DFT results

Calculations on SnPbSr3Ba3O2 (P-4m2) with SevenNet-0+D3(BJ) (machine-learned potential) yield a shear modulus (Hill average) of 18.91 GPa, a Young's modulus (Hill average) of 49.52 GPa, a highest zone-centre vibration of the computed cell of 311.0 cm⁻¹, an energy of mixing from Sr6PbSnO2 and Ba6PbSnO2 in the P4/mmm structure of 12.10 meV/atom, a Poisson's ratio (Hill average) of 0.309 and a longitudinal speed of sound in a polycrystal of 3.474 km/s. With HSE06@PBE, we obtain for a (001)-oriented film of KO4Cl (about 7 Å thick, with Se for the outermost O) a theoretical band gap of 2.3 eV. Calculations on a two-dimensional (2D) nanosheet of Pt2VSe6 (C2/m) (1 layer) with r2SCAN+rVV10 (remark: doubtful: the cell's symmetry or starting geometry may have kept it from a lower structure) yield a theoretical band gap of 0.0 eV. With DFT-LDA, we obtain for the (11-20) surface of YScO3 (R3c) (5.5 Å film) (remark: doubtful: it includes the strain energy of another functional's geometry) a surface energy of 1.5 J/m2. With DFT-LDA, we obtain for PbO (lead(II) oxide) (Pmn2_1) a theoretical smallest direct gap of 1.719 eV. Measurements on PbO (P4/nmm) find a smallest direct gap of 2.84 eV (300 K, optical absorption). With GGA-PBEsol, we obtain for Se-site I in Pb2SSe (P4/mmm) (25% I) a lattice constant a of 4.310 Å, a lattice constant c of 6.124 Å, a mean distance from the doped site to its 6 nearest neighbours of 3.184 Å and a change in volume per atom of 4.972 %. Calculations on a (110) film of Co (about 8 Å thick, with Cu for the outermost Co) with GGA-PBE yield a work function of 4.4 eV. With GGA-PBEsol, we obtain for Co-site Ga in NiCo2RuSi8 (P4/mmm) (1 in 4) a density of states within about 0.4 eV of the Fermi level of 0.274 states/eV per atom. Calculations on a neutral Nb antisite on the Li site (site 1 of 2) in NbTaLi2O6 (R3) (40-atom cell) with GGA-PBE yield a mean outward shift of the defect site's first shell of neighbours of -0.010 Å and a largest shift of a host atom of 0.233 Å. Calculations on MnKS2 (C2/c) with HSE yield a largest spin moment on one atom of 2.115 μB. With PBE+D3(BJ), we obtain for a sheet of MoSSe (P-3m1) (3 layers) (remark: doubtful) an electron affinity of 4.6 eV. Calculations on a neutral V-on-Li antisite in Li2VAlO4 (Pmmn) (32-atom cell) with r2SCAN+rVV10 yield a net spin moment of the cell of 10 μB and a largest spin moment on one atom of 1.738 μB. Calculations on a neutral Na vacancy in Na3H6VO7 (R3) (34-atom cell) with GGA-PBEsol (remark: doubtful) yield a net spin moment of the cell of 0.066 μB and a largest spin moment on one atom of 0.134 μB. With PBE+D3(BJ), we obtain for the (11-20) facet of CdMgSe2 (P3m1) (8.6 Å film) an electron affinity of 4.0 eV. Calculations on a neutral Ba vacancy in Sr3Ba (Fm-3m) (32-atom cell) with r²SCAN yield a density of states within about 0.4 eV of the Fermi level of 1.405 states/eV per atom. With GGA-PBEsol, we obtain for In7As6Sb (R3m) a lattice constant a of 4.349 Å and a lattice constant c of 74.59 Å. With DFT-LDA, we obtain for Pd3Mn3SiGe2 (P-62m) a density of 8.873 g/cm³, a mean distance to the nearest neighbour of 2.460 Å, a lattice constant a of 6.469 Å, a lattice constant c of 3.395 Å, a mean distance from Ge to its 9 nearest neighbours of 2.549 Å and a mean distance from Si to its 9 nearest neighbours of 2.449 Å. With GGA-PBE, we obtain for the (11-20) facet of Al2NP (P3m1) (3.5 Å film) a theoretical smallest direct gap of 2.696 eV. With GGA-PBE, we obtain for the (001) facet of Ta3Ge2Si4 (C2) (13.3 Å film) a density of states within about 0.2 eV of the Fermi level of 0.648 states/eV per atom. With GGA-PBEsol, we obtain for the (100) facet of petříčekite (copper diselenide) (5.0 Å film) a theoretical band gap of 0.0 eV. In experiments on bulk CuSe2 (phase not stated), the band gap is 0 eV (a metal, no gap). Calculations on Nb-site Ta in SnNbS2Se2 (P3m1) (1 in 4) with MACE-MPA-0 (machine-learned potential) (remark: doubtful: it includes the strain energy of another functional's geometry) yield a substitution energy of 0.0 eV. With r2SCAN+D3(BJ), we obtain for a two-dimensional (2D) nanosheet of 1T-titanium ditelluride (P-3m1) (3 layers) a mean distance to the nearest neighbour of 2.764 Å, a height between the outermost atoms of 16.75 Å and a mean spacing of the layers of 6.658 Å. With GGA-PBEsol, we obtain for Zr4CN3 (C2/m) a volume of 12 Å³/atom. With PW91, we obtain for the (110) surface of zinc-blende CdTe (F-43m) (9.3 Å film) an ionization potential of 5.3 eV. When it is measured, the ionisation energy is 5.78 eV ((110) face, photothreshold).